Calculated properties

W2Tc5Ge2 in Cmcm by DFT (r2SCAN) -> modulus of rigidity 110 GPa, elastic modulus (E) 291 GPa
Sc3Zr4Tc16Al in P3m1 by DFT (PBEsol) -> modulus of rigidity 47 GPa, elastic modulus (E) 131 GPa
grossular (Ca3Al2Si3O12) by DFT (r2SCAN) -> modulus of rigidity 109 GPa, elastic modulus (E) 269 GPa [measured: shear modulus = 107 GPa (grossular garnet)]
Ba3Ti3O6(BO3)2 in P31m, #157 by DFT (r2SCAN) -> modulus of rigidity 48 GPa, elastic modulus (E) 128 GPa
WRe in P4/nmm, #129 by DFT (PBEsol) -> modulus of rigidity 152 GPa, elastic modulus (E) 398 GPa
Si3As4O12 in I-43d, #220 by r2SCAN+rVV10 -> modulus of rigidity 38.5 GPa, elastic modulus (E) 83.4 GPa
WSi2 in Fddd by DFT (r2SCAN) -> modulus of rigidity 193 GPa, elastic modulus (E) 455 GPa [measured: WSi2 (I4/mmm): shear modulus = 204 GPa, Young's modulus = 468 GPa]
Ir4Zn3Al in Im-3m by DFT (r2SCAN) -> modulus of rigidity 112 GPa, elastic modulus (E) 290 GPa
MgZnBe2S4 in I-4 by r2SCAN+rVV10 -> modulus of rigidity 42 GPa, elastic modulus (E) 107 GPa
PtTiO4 in Cmmm, #65 by DFT (r2SCAN) -> modulus of rigidity 91 GPa, elastic modulus (E) 244 GPa
PtTe in R-3m, #166 by r2SCAN+D4 -> modulus of rigidity 28 GPa, elastic modulus (E) 73 GPa
GeSbTe3 in R3m, #160 by r2SCAN+D4 -> modulus of rigidity 11 GPa, elastic modulus (E) 28 GPa
Pd3BH in R3c, #161 by DFT (r2SCAN) -> modulus of rigidity 41 GPa, elastic modulus (E) 113 GPa
Sc5SiSe4 in I4/m, #87 by DFT (r2SCAN) -> modulus of rigidity 52 GPa, elastic modulus (E) 129 GPa
AgCuZnGaS4 in I-4, #82 by r2SCAN+rVV10 -> modulus of rigidity 23 GPa, elastic modulus (E) 62 GPa
Ti2CN in R-3m, #166 by DFT (r2SCAN) -> modulus of rigidity 209 GPa, elastic modulus (E) 502 GPa [measured: Ti2CN (alloy, Fm-3m): Young's modulus = 430 GPa (sound velocity)]
Pb3BiTe2 in P-3m1, #164 by r2SCAN+rVV10 -> modulus of rigidity 10 GPa, elastic modulus (E) 27 GPa
SbTe3 in Im-3m, #229 by r2SCAN+rVV10 -> modulus of rigidity 11 GPa, elastic modulus (E) 32 GPa
Ba5Pd4Cu4 in Immm, #71 by r2SCAN+rVV10 -> modulus of rigidity 19 GPa, elastic modulus (E) 50 GPa
CaZrO2 in P6_3/mmc, #194 by DFT (r2SCAN) -> modulus of rigidity 119 GPa, elastic modulus (E) 291 GPa
bismuth iron chromium oxide (Bi2FeCrO6) in P2_1, #4 by DFT (r2SCAN) -> modulus of rigidity 69 GPa, elastic modulus (E) 173 GPa
NaFeS2 in I-42d, #122 by DFT (r2SCAN) -> modulus of rigidity 10 GPa, elastic modulus (E) 27 GPa
KSb in Pnma, #62 by DFT (r2SCAN) -> modulus of rigidity 8 GPa, elastic modulus (E) 21 GPa
Ti3Nb3SbTe13 in R3m by r2SCAN+rVV10 -> modulus of rigidity 65 GPa, elastic modulus (E) 158 GPa
SrIn2AsP in P6_3mc, #186 by r2SCAN+rVV10 -> modulus of rigidity 36 GPa, elastic modulus (E) 88 GPa
PbGe4Si3 in I-42m, #121 by r2SCAN+rVV10 -> modulus of rigidity 51 GPa, elastic modulus (E) 125 GPa
MgMnTeO6 in P312, #149 by r2SCAN+U -> modulus of rigidity 78 GPa, elastic modulus (E) 196 GPa
VWTc2 in Fm-3m, #225 by DFT (PBEsol) -> modulus of rigidity 135 GPa, elastic modulus (E) 352 GPa
KCo2Al8Si in Cmmm by DFT (r2SCAN) -> modulus of rigidity 70 GPa, elastic modulus (E) 167 GPa
Cs2SnCl4 in Fmm2, #42 by r2SCAN+rVV10 -> modulus of rigidity 5 GPa, elastic modulus (E) 13 GPa
Zn3FeB6O13 in Cm, #8 by r2SCAN+U -> modulus of rigidity 90 GPa, elastic modulus (E) 235 GPa
Te3S in P3_121, #152 by r2SCAN+rVV10 -> modulus of rigidity 13 GPa, elastic modulus (E) 33 GPa